DFT results

According to GFN1-xTB (tight binding), a substitutional scandium impurity at the niobium site (Sc_Nb) in 1T-NbSe₂ (space group #164) (11.1% Sc) (remark: doubtful: it relaxed to a cell whose proportions differ from the given one's by over 8%) has a D(E) averaged from about 0.4 eV below to about 0.4 eV above EF of 1.044 states/eV per atom.

According to r2SCAN, a substitutional phosphorus impurity at the germanium site (P_Ge) (site 2 of 8) in Sn₅Si₃Ge₈ (space group #6) (6.25% P) has an a-axis lattice constant of 7.180 Å, a unit-cell parameter b of 4.189 Å, a c-axis length of 13.68 Å, a mean dopant-site bond length (CN = 4) of 2.528 Å and a volume change per atom of -0.311 %.

According to PBEsol+D3(BJ), Rb₄TeSSe₄ (space group #8) (remark: doubtful: it includes the strain energy of another functional's geometry) has a formation enthalpy of -0.81 eV/atom.

According to revPBE0, a neutral Li interstitial in LaY3O6 (space group R3) (30-atom cell) has a theoretical maximum gap around the Fermi energy of 4.328 eV, a theoretical HOMO-LUMO gap of 2.103 eV, a total spin moment ms of the cell of 1 Bohr magnetons and a maximum local spin moment of 0.084 Bohr magnetons.

As measured, bulk ScGe2 (Cmcm) has a band gap of 0 eV (a metal, no gap). According to HISS, a (001)-oriented surface of ScGe₂ (space group #63) (5.7 Å film) has a theoretical band gap of 0.00 eV.

According to PBEsol, a (100)-oriented surface of Mg₂AgGaSe₄ (space group #121) (14.9 Å film) has an electron affinity χ of 4.93 eV.

At the MS-PBEl level, a neutral Pd interstitial in La2Pd3NiGa2 (space group P3m1) (32-atom cell) (remark: doubtful: a label or description may not fit the structure that was computed) shows a D(E) averaged from about 0.4 eV below to about 0.4 eV above EF of 0.578 states/eV per atom.

At the HSE06 level, a (110)-oriented surface of Cs₄TlCl₅ (space group #79) (15.1 Å film) shows a surface energy per unit area of 0.15 J/m^2.

According to PBEsol, Si₂S₃O (space group #5) has a ΘD (elastic) of 386.1 K.

According to r²SCAN+D3(BJ)-ATM+SOC, a substitutional silver impurity at the gold site (Ag_Au) (next to 12 Au) in RhAu₇ (space group #225) (1 in 28) has a D(E) averaged from about 0.4 eV below to about 0.4 eV above EF of 0.555 states/eV per atom.

At the HSE06 level, NaTePO₅ (space group #2) shows a formation enthalpy of -1.90 eV/atom.

According to HSE06, a (010)-oriented surface of Cu₂InSe₂S (space group #9) (5.9 Å film) has an electron work function of 6.02 eV.